CeNiIn4 (Cmcm): calculated and measured properties

Band gap. Calculations give 0.00 eV with DFT-r2SCAN. Experiment gives 0 eV (metallic, no gap).